At the HSEsol level, the iron germanide Fe2Ge3 [P-4c2, No. 116] shows a calculated Eg (direct) of 0.37 eV.

As measured, CsIO3 (R3m) has a band gap of 4.2 eV (powder). At the HSE06, corrected for spin-orbit coupling level, cesium iodate (CsIO3) [R3m, No. 160] shows a calculated Eg (direct) of 4.37 eV.

Experimentally, Ag2In2GeSe6 (Cc) has an optical gap of 1.59 eV (single crystal, 200 K). According to G0W0@r2SCAN, Ag2In2GeSe6 [Cc, No. 9] (on the r2SCAN+rVV10 structure) has a calculated Eg (direct) of 1.49 eV.

At the DFT-r2SCAN level, molybdenum diiodide (MoI2) [Cmce, No. 64] shows a calculated Eg (direct) of 1.92 eV.

Experiment gives Sr2Nb2O7 (Cmc21) a band gap of 3.9 eV (layered perovskite). At the HSE06+D3 level, Sr2Nb2O7 [Cmc21] shows a calculated Eg (direct) of 4.46 eV.

In experiments on ZnGa2Se4 (I-4), the band gap is 2.2 eV (defect chalcopyrite, 298 K, approximate). According to LAK, defect chalcopyrite zinc gallium selenide has a calculated Eg (direct) of 2.24 eV.

According to AM05, the rubidium copper titanium sulfide Rb2Cu2TiS4 [P42/mcm, No. 132] has a calculated Eg (direct) of 1.91 eV.

According to RPBE, tarapacaite (potassium chromate) (remark: it relaxed far from the starting structure) has a calculated Eg (direct) of 2.97 eV.

At the optB86b-vdW level, NaInTe2 [I4/mcm] shows a calculated Eg (direct) of 0.66 eV.

Experimentally, HgIn2Te4 (I-42m) has a band gap of 0.9 eV (defect stannite, single crystal, 300 K, direct, E perpendicular to c, electroreflectance). According to DD-r2SCANH with spin-orbit coupling, defect stannite HgIn2Te4 (on the r2SCAN+rVV10 structure) has a calculated Eg (direct) of 1.06 eV.

At the DFT-HSE06 level, the gallium tin sulfide Ga2Sn2S5 [Pna21, No. 33] (on the r2SCAN structure) shows a calculated Eg (direct) of 2.40 eV.

According to evGW0, scheelite-type barium tungstate (on the r2SCAN structure) has a calculated Eg (direct) of 7.72 eV.

Experimentally, Tl2Te3 (C2/c) has a band gap of 0.7 eV (single crystal, conductivity and Hall effect). At the HLE17 level, dithallium tritelluride (Tl2Te3) [Cc, No. 9] (on the r2SCAN+rVV10 structure) shows a calculated Eg (direct) of 0.96 eV.

According to r2SCAN+D3, layered cesium antimony iodide has a calculated Eg (direct) of 1.61 eV.

At the r2SCANh level, orthorhombic calcium metagermanate perovskite shows a calculated Eg (direct) of 3.89 eV.

Experimentally, YMnO3 (P63cm) has an optical gap of 1.28 eV (hexagonal, single crystal, 298 K, absorption edge). At the LC-ωPBE level, hexagonal yttrium manganite [P63cm, No. 185] (on the r2SCAN+U structure) shows a calculated Eg (direct) of 7.99 eV.